At the r²SCAN level, LaUO4 (R-3m) shows a theoretical energy gap of 0.79 eV.
At the HSE06 level, antifluorite dimagnesium germanide shows a theoretical energy gap of 0.51 eV. When it is measured, the band gap is 0.55 eV (cubic).
According to r2SCAN+U, Mo4O4(PO4)5 (Cc) has a theoretical energy gap of 1.25 eV.
According to r²SCAN, CoNb4S8 (P6_3/mmc) has a theoretical energy gap of 0.00 eV.
According to r²SCAN, LiHg3 (P6_3/mmc) has a theoretical energy gap of 0.00 eV. Experimentally, it has a band gap of 0 eV (DO_19, a metal, no gap).
At the HSE06 level, MgCdO2 (R-3m) shows a theoretical energy gap of 2.98 eV.
According to HSE06, 2H delafossite YCuO2 has a theoretical energy gap of 3.96 eV. When YCuO2 (phase not stated) is measured, the optical gap is 3.5 eV.
According to HSE06, AgCuMgSiTe4 (I-4) has a theoretical energy gap of 1.51 eV.
According to G0W0 with spin-orbit coupling, Mg2In2Te5 (P-3m1) has a theoretical energy gap of 1.23 eV.
According to HSE06, calcium magnesium dioxide (Pnma) has a theoretical energy gap of 4.98 eV.
At the r²SCAN level, UHf4N5 (R-3m) shows a theoretical energy gap of 0.00 eV.
At the DD-RSH-CAM with spin-orbit coupling level, Ag2Al2Se3S (C2) shows a theoretical energy gap of 3.08 eV.
At the HSE06 level, Mg2PN3 (Cmc21) shows a theoretical energy gap of 5.14 eV. When it is measured, the band gap is 5.3 eV (powder, N K-edge X-ray emission and absorption spectroscopy).
At the HSE06 level, magnesium hafnate (R3c) shows a theoretical energy gap of 6.92 eV.
According to HSE06, Cs2SnTe4 (Pnma) has a theoretical energy gap of 1.19 eV.
According to HSE06 with spin-orbit coupling, Rb2In7Bi (P-4m2) has a theoretical energy gap of 0.00 eV.
At the HSE06 level, Ca4Al2Si2O11 (C2) shows a theoretical energy gap of 6.62 eV.
At the HSE06 level, GaSiSe (R-3m) shows a theoretical energy gap of 1.56 eV.
According to HSE06, Na2MgBr4 (I4/mmm) has a theoretical energy gap of 4.47 eV.
At the DD-r2SCANH with spin-orbit coupling level, cubic perovskite barium tin oxide shows a theoretical energy gap of 3.71 eV. Measurements on it find a band gap of 2.99 eV (cubic perovskite, single crystal, 298 K, indirect, melt-grown, undoped, optical absorption).
At the DD-r2SCANH with spin-orbit coupling level, Mg2HgCdS4 (I-42m) shows a theoretical energy gap of 3.18 eV.
According to HSE06, CsCuSe4 (P2_12_12_1) has a theoretical energy gap of 2.00 eV.
At the r²SCAN level, Fe7Ge (I4/mmm) shows a theoretical energy gap of 0.00 eV.
At the HSE06 level, Rb2Cu2ThS4 (C2/m) shows a theoretical energy gap of 1.98 eV.